{"compound": "Al5CdIr6", "space_group": "#65", "method": "HSE06", "electronic density of states near the Fermi level (within about 0.4 eV) [states/eV per atom]": 0.100}
{"compound": "AlPrH6", "space_group": "#166", "method": "r2SCAN", "largest on-site spin moment [Bohr magnetons]": 1.839}
{"compound": "Fe6PtNi2", "space_group": "P-3m1", "method": "HISS", "remark": "doubtful: it relaxed to a cell whose proportions differ from the given one's by over 8%", "magnetic moment per atom [μ_B/atom]": 2.3}
{"compound": "Cu2MgF6", "space_group": "#162", "method": "CHGNet 0.3.0 (machine-learned potential)", "frequency of the lowest Γ-point optical mode (negative values denote imaginary frequencies) [cm⁻¹]": 110.1}
{"compound": "stannite copper cadmium tin selenide", "space_group": "#121", "system": "-1% [100] uniaxial strain", "method": "PBEsol", "cell volume per atom [Å³ per atom]": 24, "lab value": "unstrained Cu2CdSnSe4 (I-42m): volume 24.26 Å³/atom (diffraction)"}
{"compound": "C4H4N6O5", "space_group": "#14", "method": "MS-B86bl", "theoretical minimum vertical band gap [eV]": 1.732}
{"compound": "Ni4PdMnFe2", "space_group": "#123", "method": "PBEsol", "frequency of the lowest Γ-point optical mode (negative values denote imaginary frequencies) [cm⁻¹]": 144.6}
{"compound": "Mo3NbSc2", "space_group": "#166", "method": "PBEsol", "bulk modulus K [GPa]": 159}
{"compound": "Al2Te2S3", "space_group": "#12", "system": "constrained to the Ga2Te2S3 lattice", "method": "r2SCANh", "theoretical band-gap energy [eV]": 1.4}
{"compound": "InCsI3", "space_group": "#148", "system": "-0.75% equibiaxial strain in (0001)", "method": "HSE06", "theoretical band-gap energy [eV]": 0.0}
{"compound": "cubic MoC", "space_group": "Fm-3m", "method": "LDA", "remark": "doubtful: it includes the strain energy of another functional's geometry", "total energy with respect to the WC structure type [meV/atom]": 303.3}
{"compound": "SnZn3Co4", "space_group": "#139", "method": "HSE06", "second-order elastic constant C33 [GPa]": 263.6, "second-order elastic constant C44 [GPa]": 123.7, "νH": 0.266, "aggregate compressional wave velocity VP [km s⁻¹]": 5.678, "transverse sound velocity vt of the polycrystalline aggregate [km s⁻¹]": 3.205, "Debye temperature from elastic wave velocities [K]": 460.6}
{"compound": "W4S2Te3Se3", "space_group": "#6", "method": "LDA", "ΔEf [eV per atom]": -0.4}
{"compound": "ordered CoAl0.5In0.5", "space_group": "#164", "method": "MACE-MPA-0 (machine-learned potential)", "frequency of the lowest Γ-point optical mode (negative values denote imaginary frequencies) [cm⁻¹]": 83.41}
{"compound": "Sr4Sb2O", "space_group": "#107", "method": "PBEsol", "bulk modulus K [GPa]": 42}
{"compound": "cobaltous oxide", "space_group": "#216", "system": "↑↑↓↓ spin order", "method": "r2SCAN", "remark": "doubtful", "energy relative to the state initialized with parallel spins [meV per Co atom]": -116.5}
{"compound": "rubidium cobalt trifluoride", "space_group": "#123", "system": "constrained to the KCoF3 lattice", "method": "HSE06", "largest on-site spin moment [Bohr magnetons]": 2.775, "lab value": "unstrained RbCoF3 (phase not stated): ordered moment 3 μB (for Co, 4.2 K)"}
{"compound": "ZnSnPb2S4", "space_group": "#6", "method": "HSE06", "theoretical band-gap energy [eV]": 1.9}
{"compound": "CuAgSiSSe2", "space_group": "P21", "method": "r2SCAN+D3(BJ)", "remark": "doubtful: it includes the strain energy of another functional's geometry", "ΔEf [eV per atom]": -0.4}
{"compound": "body-centered cubic metallic silver", "system": "+1.2% [001] uniaxial strain", "method": "HSE12s", "theoretical band-gap energy [eV]": 0.0, "lab value": "unstrained Ag (phase not stated): band gap 0 eV (a metal, no gap)"}
{"compound": "Mn3Co2PtNi2", "space_group": "Fmm2", "system": "-1.2% biaxial strain in the (001) plane", "method": "PBEsol", "remark": "doubtful", "cell volume per atom [Å³ per atom]": 11}
{"compound": "C2H6Hg", "space_group": "#14", "system": "constrained to the C2H6Zn lattice", "method": "mBEEF", "conduction-band effective mass [mₑ]": 1.30}
{"compound": "Na4BaAs2", "space_group": "R-3m", "system": "+3% biaxial strain in the (10-10) plane, other dimensions held", "method": "HSE06", "avg. NN distance rNN [angstrom]": 3.056, "shortest Ba nearest-neighbour distance [angstrom]": 3.566, "maximum first-shell Ba–neighbour separation r_max [angstrom]": 3.740}
{"compound": "LiGeBiSe3", "space_group": "P3m1", "system": "P3m1 order with 50% unlike pairs", "method": "r2SCANh", "remark": "doubtful: it includes the strain energy of another functional's geometry", "energy per atom referenced to the P3m1-ordered phase with 33% unlike pairs [meV/atom]": -2.658}
{"compound": "BiSn3", "space_group": "#122", "method": "SevenNet-0 (machine-learned potential)", "cell volume per atom [Å³ per atom]": 30}
{"compound": "C24H18N6", "space_group": "#2", "system": "under 1 GPa pressure", "method": "SCC-DFTB+LJ (tight binding)", "theoretical minimum vertical band gap [eV]": 0.350}
{"compound": "AlAg2Ca", "space_group": "#194", "method": "r2SCAN", "cell volume per atom [Å³ per atom]": 21}
{"compound": "PuRbCO5", "space_group": "#194", "method": "PBEsol", "second-order elastic constant C44 [GPa]": 16.98, "largest on-site spin moment [Bohr magnetons]": 2.374, "νH": 0.211, "aggregate compressional wave velocity VP [km s⁻¹]": 3.302, "transverse sound velocity vt of the polycrystalline aggregate [km s⁻¹]": 1.998, "Debye temperature from elastic wave velocities [K]": 265.6}
{"compound": "AuCs3Ge4", "space_group": "#59", "method": "LDA", "cell volume per atom [Å³ per atom]": 33, "lab value": "volume 35.69 Å³/atom (diffraction)"}
{"compound": "Tl2Ti6O", "space_group": "#225", "method": "HSE06", "cell volume per atom [Å³ per atom]": 16}
{"compound": "Sb2InSn", "space_group": "#65", "method": "MACE-MPA-0 (machine-learned potential)", "cell volume per atom [Å³ per atom]": 29}
{"compound": "ZnPb4S5", "space_group": "#79", "method": "B1WC", "theoretical band-gap energy [eV]": 1.8}